Bi8Te3 in R-3m, -3% uniaxial strain along [0001], other dimensions held / r²SCAN+rVV10 / calculated band gap: 0.00 eV
Rb2CdPbTe4 in I-42m / PBEsol (remark: doubtful: the smearing may have much effect on the result) / isotropic shear modulus μ (Hill approximation): 6.05 GPa / VRH-averaged elastic modulus E: 16.27 GPa / elastic tensor component C44: 2.38 GPa
Mn2NiIn3 in P4/mmm / r2SCAN / net magnetic moment μ: 1.13 Bohr magnetons per atom
Ir3Te2 in R32 / PBEsol / density of states within about 0.2 eV of the Fermi energy: 0.761 states/eV per atom
CdGa2O4 in P-42m / DD-r²SCANH / calculated smallest valence-to-conduction band gap at the same k-point: 4.094 eV [experiment: CdGa2O4 (Fd-3m): band gap = 3.5 eV (powder, diffuse reflectance)]
PbSnSe2 in Amm2, +1% uniaxial strain along [010] / LDA / volume per atom: 26.3 Å³ per atom
Ga4Se3S in P63mc, -1.2% uniaxial strain along [1-100] / HSE06+D3(BJ) / calculated smallest valence-to-conduction band gap at the same k-point: 2.104 eV
LaPdSn2 in P4/nmm / r2SCAN / density of states within about 0.2 eV of the Fermi energy: 0.701 states/eV per atom
VZnGa in P63/mmc, at 6 GPa / PBEsol / volumetric strain: -3.907 %
C6H4F4Cl2N2 in P-1 / DD-r²SCANH / calculated band gap: 7.30 eV
Mg3Pt3Al2 in Immm / PBEsol / ΔHf: -0.75 eV per atom
Ta4CoW5 in P4/mmm / PET-OMat-S (machine-learned potential) / isotropic shear modulus μ (Hill approximation): 70.02 GPa / VRH-averaged elastic modulus E: 191.5 GPa / elastic tensor component C11: 336.7 GPa / elastic tensor component C12: 209.8 GPa / elastic tensor component C13: 183.3 GPa / elastic tensor component C33: 341.9 GPa
Y2NiPdSn in Imm2 / PBEsol / density of states within about 0.2 eV of the Fermi energy: 0.641 states/eV per atom
Ru2AgCu5 in P3m1, -3% uniaxial strain along [0001] / LAK / density of states within about 0.2 eV of the Fermi energy: 0.759 states/eV per atom / E_strained − E_unstrained: 8.629 meV/atom / tension-positive uniaxial stress: -6.050 GPa
C8H7SbO2 in P21 / LDA (remark: doubtful: it includes the strain energy of another functional's geometry) / ΔHf: -0.07 eV per atom
PbSbAsO6 in P312, on the lattice of BaSbAsO6 / HSE06 / electron band mass: 0.34 m_0